Simulation summary

According to PBEsol, B1 lanthanum arsenide (+1.5% [110] uniaxial strain, lateral dimensions fixed) has a mean nearest-neighbour (NN) spacing of 3.055 angstrom, a shortest As nearest-neighbour distance of 3.055 angstrom and a maximum distance from As to its first-shell neighbors of 3.078 angstrom. According to PBE, HfTa3O8 [P-4m2] (fixed HfZr3O8 cell) has a mean nearest-neighbour (NN) spacing of 2.047 angstrom and an average distance from the Ta site to its 4 nearest neighbors of 2.041 angstrom. According to PBEsol, niobium pentoxide (Nb2O5) [Cmmm] has an atomic volume of 13.8 Å³ per atom. Measurements on Nb2O5 (C2/c) find a volume of 11.91 Å³/atom (diffraction). At the PBE+D3(BJ) level, cotunnite-type calcium hydride (-2.4% equibiaxial strain in (010), other strain components zero) (remark: doubtful) shows a direction-averaged hole mass mh (harmonic mean) of 2.603 m0. According to r2SCAN, ordered CsTa0.5Nb0.5O3 [Pmm2] (-3.6% equibiaxial strain in (001), other strain components zero) (remark: doubtful) has an average electron effective mass of 0.56 m0. According to AM05, HfTa [P4/mmm] has an atomic volume of 19.5 Å³ per atom. At the PET-MAD-S 1.6 (machine-learned potential) level, GeSc2Se2Te2 [I-4m2] shows an atomic volume of 26.8 Å³ per atom. According to PBE, YSc2InN4 [I-4m2] (biaxially strained by +1% in the (001) plane) has an atomic volume of 12.9 Å³ per atom. According to LAK, Ta2Nb4C3 [P-3m1] (remark: doubtful) has an average DOS within approximately ±0.2 eV of the Fermi level of 0.241 states/eV per atom. According to Tersoff (force field), GeSi5 [Imm2] has an atomic volume of 20.4 Å³ per atom. According to PBE, Mo2CoPdSi2 [R-3m] (remark: doubtful: it includes the strain energy of another functional's geometry) has a formation energy from the elements of 0.33 eV/atom. According to r2SCAN, lanthanum disilicate (La2Si2O7) [P2_1/m] (biaxially strained by +0.5% in the (001) plane) has a maximum distance from Si to its first-shell neighbors of 1.678 angstrom. At the LDA level, HfW3N4 [Cmmm] shows an average DOS within approximately ±0.2 eV of the Fermi level of 0.479 states/eV per atom. At the PBE level, SnSi5C2 [Cm] (+3% biaxial strain in the (001) plane, other dimensions held) shows a calculated band gap Eg of 0.00 eV. At the PBEsol level, rock-salt scandium monosulfide shows an atomic volume of 17.1 Å³ per atom. Experimentally, it has a volume of 17.23 Å³/atom (diffraction). At the PBEsol level, NbCo2 [P-3m1] shows an atomic volume of 12.9 Å³ per atom. Experimentally, NbCo2 (Fd-3m) has a volume of 12.95 Å³/atom (diffraction). According to r2SCAN, MoGeSi [Cm] (remark: doubtful: it includes the strain energy of another functional's geometry) has a formation energy from the elements of -0.25 eV/atom. At the SevenNet-0 (machine-learned potential) level, HfO2 [P42/nmc] (+3% biaxial strain in the (001) plane) shows an elastic strain energy of 34.64 meV per atom and an avg. in-plane stress (+ = tension) of 16.02 GPa. According to r2SCAN, β-lithium aluminide has a formation energy from the elements of -0.21 eV/atom. As measured, it has a formation enthalpy of -48.1 kJ/mol (298 K). At the HSE06@PBE level, SnSiO4 [I41/a] shows a calculated band gap Eg of 3.90 eV. At the LDA level, In2PSb [P-4m2] shows a bulk modulus B of 58 GPa. At the PBE+D3(BJ) level, GePtS2Se2 [P3m1] shows an atomic volume of 20.1 Å³ per atom. According to PBE+D3(BJ), CuPt-ordered GaAlAs2 [R3m] has a calculated band gap Eg of 0.67 eV. According to PBE+D3, Al5NP4 [Imm2] (+0.8% uniaxial strain along [010]) has a direction-averaged hole mass mh (harmonic mean) of 0.430 m0, an elastic strain energy of 0.531 meV per atom and a stress along the uniaxial loading direction (positive for tension) of 1.155 GPa.